Q: What does r²SCAN give for tetragonal calcium rhodium antimonide (Ca5Rh2Sb) (space group #140)?
A: The calculated band gap is 0.00 eV.

Q: What does HSE06 give for monoclinic KNH2SeO3 (space group #14)?
A: The calculated band gap is 5.92 eV.

Task: estimate the HSE06 result for Pb2BiI (space group R-3m).
Answer: calculated band gap 0.00 eV

Task: estimate the HSE06 result for rhombohedral cesium uranium sulfide (Cs6US6) (space group #148).
Answer: calculated band gap 2.39 eV

Q: What does HSE06 give for GdNi4RhH7 (space group F-43m)?
A: The calculated band gap is 0.00 eV.

Task: estimate the r²SCAN result for δ-TiH2.
Answer: calculated band gap 0.00 eV
Experiment gives it a band gap of 0 eV (metallic, no gap).

Q: What does r²SCAN give for tetragonal Rh-Pt-Ga compound RhPt12Ga3 (space group #123)?
A: The calculated band gap is 0.00 eV.

Q: What does r2SCAN+U give for triclinic CuNi2AsO6 (space group #1)?
A: The calculated band gap is 0.77 eV.

Q: What does HSE06 give for monoclinic cesium cobalt manganese chloride (CsCoMnCl6) (space group #5)?
A: The calculated band gap is 1.66 eV.

Q: What does HSE06 give for monoclinic potassium scandium protactinium selenide (K2Sc2PaSe6) (space group #12)?
A: The calculated band gap is 1.83 eV.

Q: What does HSE06 give for hexagonal lithium oxide (Li2O2) (space group #187)?
A: The calculated band gap is 3.92 eV.
In experiments on Li2O2 (P63/mmc), the optical gap is 3.0 eV (powder, 295 K, UV/Vis diffuse reflectance).

Q: What does HSE06 give for monoclinic silver manganese oxide (AgMnO2) (space group #12)?
A: The calculated band gap is 2.40 eV.
In the lab, it shows a band gap of 1.43 eV (powder, indirect optical transition).

Q: What does r2SCAN+rVV10 give for C19H15FeNO3 (space group P-1)?
A: The calculated band gap is 1.27 eV.

Task: estimate the GW (G0W0 from r2SCAN) result for orthorhombic strontium magnesium arsenide (Sr2MgAs2) (space group #36).
Answer: calculated band gap 2.26 eV

Q: What does r²SCAN give for orthorhombic Ag-Al compound Ag2Al (space group #62)?
A: The calculated band gap is 0.00 eV.

Q: What does r²SCAN give for Fe6SiB2 (space group Immm)?
A: The calculated band gap is 0.00 eV.

Q: What does r2SCAN+rVV10 give for monoclinic tantalum nickel telluride (Ta2NiTe7) (space group #12)?
A: The calculated band gap is 0.00 eV.

Task: estimate the HSE06 result for monoclinic Cr(SO4)F (space group #15).
Answer: calculated band gap 4.71 eV

Q: What does r²SCAN give for Sr3Ca2Mg4 (space group P-3m1)?
A: The calculated band gap is 0.00 eV.

Task: estimate the HSE06 result for triclinic C14H10O2N2Br2 (space group #2).
Answer: calculated band gap 2.55 eV

Q: What does HSE06 give for hexagonal LiAl2(OH)6Br?
A: The calculated band gap is 5.93 eV.

Q: What does HSE06 give for monoclinic Hf-Ti-Rh-Bi compound HfTiRh2Bi2 (space group #6)?
A: The calculated band gap is 1.24 eV.

Task: estimate the r²SCAN result for Y2Rh2Al (space group Immm).
Answer: calculated band gap 0.00 eV

Task: estimate the HSE06 result for CrZrSe3 (space group R-3).
Answer: calculated band gap 0.00 eV